Calculated properties

Cd₄P₂I₃ [Pbca, No. 61] was studied in AM05, where its a-axis lattice constant equals 12.536 Å, its lattice constant b equals 13.045 Å and its lattice parameter c equals 12.674 Å. Experimentally, Cd4P2I3 (Pbca) has a = 12.654, b = 12.89, c = 12.725 Å (diffraction, on the paper's own axes).